First-principles data

- HfPt2SSe5 (P3m1), P substituting for Se (site 5 of 5), 1 in 20: optB88-vdW (remark: doubtful: it includes the strain energy of another functional's geometry) substitution energy 1.55 eV
- TlCdCl3 (Imma), Hg substituting for Tl, 1 in 6: r2SCAN lattice constant a 7.327 Å, lattice constant b 10.14 Å, lattice constant c 7.285 Å, mean distance from the doped site to its 5 nearest neighbours 3.024 Å, change in volume per atom -1.028 %
- CuGaSn3O8 (Cm, #8), V_Sn^× (site 2 of 2), 26-atom simulation cell: PBEsol density of states within about 0.4 eV of the Fermi level 0.380 states/eV per atom
- Y5Sc3As8 (R-3m), neutral Y vacancy (site 1 of 3), 32-atom cell: HSE06 calculated gap between filled and empty levels 0.000 eV
- Sc2RuZn2 (I4/mmm), Cu substituting for Zn, 1 in 10: r2SCAN substitution energy -0.18 eV
- GaGeO3 (P-31m): MACE-MPA-0 (machine-learned potential) volume 13.0 Å³ per atom
- In3Al2As4Sb (Imm2, #44), (010) slab, film thickness 4.3 Å: PBEsol surface energy 0.51 J/m²
- hexagonal zirconium(II) oxide, K_Zr (6-fold site), 1 of 18 replaced: r2SCAN+SOC density of states within about 0.4 eV of the Fermi level 0.243 states/eV per atom
- CaSi2O5 (P-1), In substituting for Si (site 5 of 5), 1 in 8: HSE06 lattice constant a 6.688 Å, lattice constant b 7.324 Å, lattice constant c 7.730 Å, mean distance from the doped site to its 4 nearest neighbours 2.010 Å, change in volume per atom 5.881 %
- Mo2RuAl5 (P4/mmm, #123), Al_Mo^× (next to 12 Al), 32-atom cell, chemical potentials of the pure elements: PBEsol defect formation energy 0.81 eV
- bismuth pyrotitanate (C2/m, #12), (110) slab, film thickness 11.2 Å: r2SCAN calculated band gap 2.90 eV [lab value: bulk Bi2Ti2O7 (Fd-3m): band gap 2.9 eV (powder)]
- Ca2Cu4SiGe (P-3m1, #164): PBEsol+D3 (remark: doubtful: it includes the strain energy of another functional's geometry) energy of formation -0.26 eV per atom
- Mo5S6Se4 (Cm, #8), 2D sheet, thickness of 2 layers: optB88-vdW electron affinity 4.39 eV
- FeWO4Cl (P4/nmm, #129), V_W^×, 28-atom simulation cell: rVV10 (remark: not the ground state) net spin moment of the cell 14 μB
- LaRhGe (P63/mmc), (11-20) surface, 6.4 Å film: r2SCAN+SOC density of states within about 0.2 eV of the Fermi level 0.961 states/eV per atom
- IrPTe (P213, #198): SG4 mean electronic relative permittivity 17.93, long-wavelength refractive index (mean over directions) 4.234, birefringence (extraordinary less ordinary index) 0.000
- MnFe4 (Fmmm, #69): LDA density of states within about 0.2 eV of the Fermi level 1.082 states/eV per atom, spin polarisation near the Fermi level 40.38 %, largest spin moment on one atom 2.161 μB
- ScHfZn2 (P4/mmm, #123), (110) slab, film thickness 6.9 Å: PBEsol surface energy 1.66 J/m²
- Fe4Co8Si3Ge (Pm-3m): PET-OMat-S (machine-learned potential) energy of formation -0.32 eV per atom
- Hg6S5Te (C2, #5): MVS calculated widest gap near the Fermi level 1.324 eV, calculated gap between filled and empty levels 1.324 eV
- post-perovskite magnesium metagermanate, In_Ge, dopant: In, 25%: LDA calculated widest gap near the Fermi level 2.276 eV, calculated gap between filled and empty levels 0.000 eV [lab value: undoped MgGeO3 (Pbca): optical gap 5.68 eV (polycrystal, 295 K, diffuse reflectance)]
- B1 aluminium nitride, Fe_Al, 1 of 16 replaced: PBEsol calculated widest gap near the Fermi level 1.365 eV, calculated gap between filled and empty levels 0.000 eV [lab value: undoped AlN (wurtzite, P63mc): band gap 6.2 eV (298 K)]
- AuAgCuIn (P3m1), (11-20) surface, 8.9 Å film: PBEsol work function 4.35 eV
- Sr2Mg2Sb3 (P-1, #2), V_Sb^× (3-fold site), 28-atom cell, chemical potentials of the pure elements: r2SCAN+rVV10 (remark: doubtful: it includes the strain energy of another functional's geometry) defect formation energy 3.18 eV
- Ge4Bi3InTe10 (Pm), neutral Ge vacancy (site 3 of 4), 36-atom cell, from the pure elements: PET-OMAD-S (machine-learned potential) (remark: doubtful: it includes the strain energy of another functional's geometry) defect formation energy 1.36 eV
- V3IrRh (Cmmm): PBEsol calculated band gap 0.00 eV
- Ca2Zn7Al (P-4m2, #115), Ta_Ca, 1 of 8 replaced: PET-OMat-S (machine-learned potential) substitution energy 2.34 eV
- CaPtAl (Pnma, #62), (100) slab, film thickness 14.2 Å: r2SCAN surface energy 1.31 J/m²
- Pt2Sn3 (P63/mmc, #194), Sc_Sn (10-fold site), dopant: Sc, 16.7%: TM density of states within about 0.4 eV of the Fermi level 0.303 states/eV per atom
- Cs3IrO4 (I4/mmm, #139), Ru_Ir, 1 of 4 replaced: r2SCAN+rVV10 (remark: doubtful: it includes the strain energy of another functional's geometry) substitution energy 0.15 eV
- Ti3Al (Pmmn), (100) surface, 9.2 Å film: r2SCAN+rVV10 (remark: doubtful: it includes the strain energy of another functional's geometry) surface energy 2.26 J/m²
- Al4NP3 (Amm2): r2SCAN lattice constant a 3.675 Å, lattice constant b 7.389 Å, lattice constant c 10.37 Å